Simulation summary

ordered In$_{0.5}$Ga$_{0.5}$Se in P3m1, #156 by rev-vdW-DF2 → cell volume per atom 27.3 Å³/atom
ScInGaAlN4 in P1, P1 order with 67% unlike pairs by DFT (PBE) → cell volume per atom 13.1 Å³/atom
hcp Fe, (10$\bar{1}$0) biaxial strain, ε = +2.25% by SevenNet-0 (machine-learned potential) → cell volume per atom 10.6 Å³/atom; vs observed: unstrained Fe (Im-3m): volume 11.70 Å³/atom (8 K, diffraction)
FeCrBr$_4$ in Cm, #8 by vdW-DF2 → cell volume per atom 28.3 Å³/atom